According to r2SCAN+rVV10, orthorhombic K2LiVS4 (No. 70) has a CBM effective mass of 1.66 m_e.
According to DFT (r2SCAN), tetragonal ZrNbCN (No. 99) (+1.5% [001] uniaxial strain) has a calculated band-gap energy of 0.00 eV.
According to DFT-PBE, CsAu3O2 (P-3m1) (remark: without LO-TO splitting) has a top zone-centre optical mode of 500 cm^-1.
At the Stillinger-Weber (force field) level, ZnS (P3m1) (-1.2% biaxial strain in the (0001) plane) shows a strain energy of 2.079 meV atom⁻¹ and a mean in-plane stress σ_∥ (positive = tensile) of -1.527 GPa.
At the DFT-PBE level, Pb2CoReO6 (I4/m) shows a mean density of states in a window of roughly ±0.2 eV centred on E_F of 0.458 states/eV per atom, a near-E_F spin polarization of -58.42 % and a maximum local spin moment of 2.377 μB.
At the DFT-PBEsol level, rhombohedral Zn3InAlO6 (No. 160) (at 3 gigapascals) shows a (V − V_0)/V_0 of -1.984 %.
According to PBE+D3(BJ)-ATM+SOC, a 2D sheet of GeSSe (remark: doubtful) has a work function of 5.83 eV.
At the LDA (VWN) level, L10 AuAg (P4/mmm) (+1% biaxial strain in the (100) plane) shows a mean density of states in a window of roughly ±0.2 eV centred on E_F of 0.254 states/eV per atom and an average electron speed at the Fermi level of 11.30 10⁵ m/s.
According to DFT (LDA), monoclinic CrTaTe4 (No. 10) has a mean density of states in a window of roughly ±0.2 eV centred on E_F of 0.454 states/eV per atom, a near-E_F spin polarization of -3.24 % and a maximum local spin moment of 2.470 μB.
At the LDA (VWN) level, rhombohedral CoPd (No. 166) shows a mean density of states in a window of roughly ±0.2 eV centred on E_F of 1.207 states/eV per atom, an average electron speed at the Fermi level of 3.303 10⁵ m/s, a near-E_F spin polarization of -75.48 % and a maximum local spin moment of 1.924 μB. When CoPd (phase not stated) is measured, the ordered moment is 1.97 μB (for Co, neutron diffraction).
According to DFT-PBEsol, trigonal magnesium silicon nitride (No. 156) (remark: without LO-TO splitting) has a top zone-centre optical mode of 1039 cm^-1. Experimentally, MgSiN2 (wurtzite-derived orthorhombic, Pna21) has a highest zone-centre phonon of 1026 cm⁻¹ (powder, Raman).
According to PET-MAD-S 1.6+D3(BJ) (machine-learned potential), CuC5N3H4S (P21) has a mean atomic volume of 11.4 Å3/atom. In the lab, it shows a volume of 12.08 Å³/atom (293 K, diffraction).